Calculated properties

Compound  Space group  System  Method  Remark  Result  measured
MgGeN₂  R3m  +2% biaxial strain parallel to (0001)  GGA-PBE  -  lowest optical phonon at the zone centre (negative if imaginary) 159.2 cm⁻¹  -
Ca₃Ru₂S₇  C2/m  at p = 1 GPa  DFT-LDA  -  density of states within about 0.4 eV of the Fermi level 0.444 states/eV per atom  -
CoCuIn₂  P6̄m2  -  PW91  -  density of states within about 0.2 eV of the Fermi level 0.709 states/eV per atom  -
fluorite CaF₂  -  -0.75% axial strain in the [110] direction  GGA-PBE  -  energy relative to the unstrained cell 0.241 meV/atom; uniaxial stress, positive in tension -0.706 GPa  -
LiNbO3  P4/mbm  -  GGA-PBE  -  density 4.260 g/cm³; mean distance to the nearest neighbour 2.062 Å; lattice constant a 5.411 Å; lattice constant c 3.936 Å; shortest distance from Nb to another atom 1.968 Å  LiNbO3 (trigonal 3m, R3c): density 4.64 g/cm³ (single crystal)
wurtzite InAs  P6₃mc  -  GGA-PBEsol  -  energy of formation -0.19 eV/atom  InAs (F-43m): formation enthalpy -57.8 kJ/mol
Sn3Ge3Si6N16  P1  -0.75% biaxial strain in the (010) plane  PET-OMat-S+D3(BJ) (machine-learned potential)  -  energy relative to the unstrained cell 1.463 meV/atom; mean in-plane stress, positive in tension -2.543 GPa  -
Li8PbO6  R-3  +0.8% uniaxial strain along [0001]  WC  -  volume 9.6 Å³/atom  unstrained Li8PbO6 (R-3): volume 9.24 Å³/atom (diffraction)
GeSi₄  R3̄m  +1.5% axial strain in the [11̄00] direction  PET-MAD-S 1.6 (machine-learned potential)  -  volume 20.8 Å³/atom  -
ScNiBi  F-43m  on the lattice of ScNiSb  GGA-PBEsol  -  mean distance to the nearest neighbour 2.614 Å; mean distance from the Bi site to its 4 nearest neighbours 2.614 Å  -
InHgB₂C₂  P3̄m1  -  r2SCAN+rVV10  -  density of states within about 0.2 eV of the Fermi level 0.307 states/eV per atom  -
GeSi₂  P3m1  +2% uniaxial deformation along [0001], cell otherwise fixed  DFT-LDA  -  hole mass (harmonic mean over directions) 0.178 m_e; energy relative to the unstrained cell 4.723 meV/atom; uniaxial stress, positive in tension 3.685 GPa  -
Ge3As5  R3m  at 1 GPa  r²SCAN  doubtful: it relaxed to a cell whose proportions differ from the given one's by over 8%  volume 21.0 Å³/atom  -
rocksalt RbBr  -  -1% axial strain in the [001] direction  r2SCAN+D3(BJ)  -  mean electron mass 0.38 m_e  -
V₂Se₃Te  P3m1  fixed Ta₂Se₃Te cell  PBE+D3(BJ)  -  mean distance to the nearest neighbour 2.546 Å; mean distance from the V site to its 6 nearest neighbours 2.565 Å  -
Mg₅SSe₂Te₂  Imm2  -  PET-OMAD-S+D3(BJ) (machine-learned potential)  -  shear modulus (Hill average) 11.07 GPa; Young's modulus (Hill average) 30.72 GPa; Poisson's ratio (Hill average) 0.388; longitudinal speed of sound in a polycrystal 4.163 km/s; transverse speed of sound in a polycrystal 1.782 km/s; elastic Debye temperature 199.9 K  -
GeSi₂O₆  C222  -  HSE06@PBE  -  calculated smallest direct gap 6.463 eV  -
GaAl2N3  P3m1  -0.5% biaxial strain in the (0001) plane  PBE0@PBE  -  calculated smallest direct gap 4.993 eV  GaAl2N3 (alloy, P63mc): band gap 4.87 eV (film, optical transmittance and reflectance)
Ta₂NbSi₆  C222  +3% biaxial (001) strain at constant perpendicular cell length  GGA-PBEsol  -  density of states within about 0.2 eV of the Fermi level 0.361 states/eV per atom; energy relative to the unstrained cell 33.72 meV/atom; mean in-plane stress, positive in tension 11.85 GPa  -
WMoCo₆  P6̄m2  at p = 10 GPa  GGA-PBEsol  -  density of states within about 0.2 eV of the Fermi level 0.848 states/eV per atom; spin polarisation near the Fermi level -1.07 %; largest spin moment on one atom 0.261 μB  -
Sc₃GaN₄  R3̄m  -  GGA-PBEsol  -  lowest optical phonon at the zone centre (negative if imaginary) 108.5 cm⁻¹; mean electronic relative permittivity 10.31  -
fluorite ZrO₂  -  at p = 10 GPa  GW (G₀W₀@LDA)  -  calculated band gap 5.06 eV  ZrO2 (cubic fluorite, Fm-3m) at ambient pressure: band gap 5.8 eV (indirect)
Pt₂VSi  P2₁/m  -  PET-OMat-S (machine-learned potential)  without LO-TO splitting  top optical phonon 390 cm-1  -
Sc₅Al₃N₈  P3m1  -  DFT-LDA  doubtful: it includes the strain energy of another functional's geometry  energy relative to the P-6m2 order with 75% unlike pairs -27.95 meV/atom  -